Calculated properties

Compound & Symmetry & Case & Theory & Result & experimental value \\
\hline
MoAg & Cmmm & +1.6% biaxial strain in the (001) plane, other dimensions held & GGA-PBEsol & average nearest-neighbour interatomic distance 2.674 Å; minimum first-shell distance around Mo 2.674 Å; first-shell Mo bond distance (max.) 3.457 Å & - \\
InAl2 & P-3m1 & - & SCAN & computed energy gap 0.00 eV & - \\
In2PAs & P-4m2 & uniaxial strain ∥ [001]: +2.25%, transverse dimensions constant & PET-OMat-S (machine-learned potential) & min. optical phonon freq. at Γ (imag. as negative) 61.52 1/cm & - \\
InGaN2 & P3m1 & +1% uniaxial strain along [0001] & PET-OMAD-S (machine-learned potential) & atomic volume 13.5 Å³ per atom & - \\
TaWSe2Te2 & P-6m2 & at 6 GPa & LDA & DOS near EF (about ±0.2 eV) 0.503 states/eV per atom & - \\
ScYSi2O7 & C2 & - & GGA-PBEsol & CBM effective mass 1.83 m0 & - \\
willemite-II silicon nitride & - & under uniaxial strain of +1.5% in the [001] direction & MACE-MPA-0 (machine-learned potential) & atomic volume 9.8 Å³ per atom & unstrained Si3N4 (P63/m): volume = 10.40 Å³/atom (295 K, diffraction) \\
Al2SeS & P-6m2 & - & PBE+D3(BJ) & CBM effective mass 0.50 m0 & - \\
Hf6AlSiC4 & P-6m2 & - & revPBE & DOS near EF (about ±0.4 eV) 0.266 states/eV per atom & - \\
TaWAl & P-6m2 & - & MACE-MPA-0 (machine-learned potential) & atomic volume 16.2 Å³ per atom & - \\
MoSeTe & - & two-dimensional (2D) nanosheet & GGA-PBEsol & CBM effective mass 0.61 m0 & - \\
SnZnO2 & P3m1 & - & HSEsol & computed minimum vertical band gap 1.562 eV & - \\
WMo3S8 & P-6m2 & (0001)-plane biaxial strain: -2.4%, cell clamped out of plane & rVV10 & min. optical phonon freq. at Γ (imag. as negative) 20.80 1/cm & - \\
InGaS2 & P3m1 & - & MACE-MPA-0+D3(BJ) (machine-learned potential) & second-order elastic constant C44 10.23 GPa; Poisson's ratio from the Hill-averaged bulk and shear moduli 0.231 & - \\
WC-type niobium nitride & - & - & PET-OMAD-S (machine-learned potential) & heat of formation -1.35 eV/atom & NbN (phase not stated): formation enthalpy = -237.7 kJ/mol (298 K) \\
10H-zinc sulphide & - & (0001)-plane biaxial strain: +1.5% & HSE06@PBE & computed minimum vertical band gap 3.225 eV & unstrained ZnS (zinc blende, F-43m): band gap = 3.7 eV \\
Ga2Al2P3As & Pm & - & rSCAN & atomic volume 21.1 Å³ per atom & - \\
Co3Pd2Ni2 & R3m & +1.6% biaxial strain in the (0001) plane & GGA-PBE & net spin moment 1.04 μB per atom & - \\
Mn2NiV6O18 & P-1 & - & PBE+U & heat of formation -2.23 eV/atom & - \\
Y2InN3 & P-3m1 & - & r²SCAN & second-order elastic constant C33 324.2 GPa; second-order elastic constant C44 84.14 GPa; Poisson's ratio from the Hill-averaged bulk and shear moduli 0.261; longitudinal acoustic velocity (polycrystalline average) 6.751 km/s; transverse elastic wave velocity in the polycrystal 3.838 km/s; Debye temperature derived from elastic moduli 527.8 K & - \\
YScAlN3 & P3m1 & - & SevenNet-l3i5 (machine-learned potential) & Voigt–Reuss–Hill shear modulus 92.46 GPa; E_Hill 236.8 GPa; second-order elastic constant C11 301.5 GPa; second-order elastic constant C12 131.6 GPa; second-order elastic constant C13 94.86 GPa; second-order elastic constant C33 376.6 GPa & - \\
CuAu-I-type PtMn & - & +3% shear, axes [100] and [001] & GGA-PBEsol & computed energy gap 0.00 eV & unstrained PtMn (P4/mmm): band gap = 0 eV (metallic, no gap) \\
HfZr & P-6m2 & - & revPBE & DOS near EF (about ±0.2 eV) 0.904 states/eV per atom; mean Fermi velocity ⟨vF⟩ 3.160 10⁵ m/s & - \\
Sc2YN3 & Immm & - & GGA-PBE & atomic volume 12.6 Å³ per atom & - \\